First-principles data

Compound  Symmetry  experiment  Method  Modulus of elasticity in shear (isotropic) [GPa]  Polycrystalline Young's modulus E [GPa]  ν_iso  c11 [GPa]  c12 [GPa]  c13 [GPa]
Fe4O5  Cmcm  -  r2SCANh  86.8  229  0.318  380  144  130
rocksalt YS  Fm-3m  shear modulus = 48.88 GPa (NaCl type, polycrystal), Young's modulus = 125.5 GPa (single crystal, isotropic average of ultrasonic single-crystal elastic constants), Poisson's ratio = 0.284 (NaCl type, polycrystal), C11 = 250 GPa, C12 = 20 GPa  HSE06+D3  52.5  136  0.297  285  25.2  25.2
HT-LiCoO2  -  shear modulus = 80 GPa (pulse-echo ultrasound), Young's modulus = 198 GPa (pulse-echo ultrasound), Poisson's ratio = 0.24 (pulse-echo ultrasound)  r2SCAN+rVV10  106  263  0.240  407  111  72.2
Cr2AlC MAX phase  -  shear modulus = 116 GPa (211 MAX phase), Young's modulus = 278 GPa (polycrystal, 298 K, hot-pressed at 1400 C for 1 h), Poisson's ratio = 0.2  vdW-DF-cx  139  334  0.201  366  73.8  108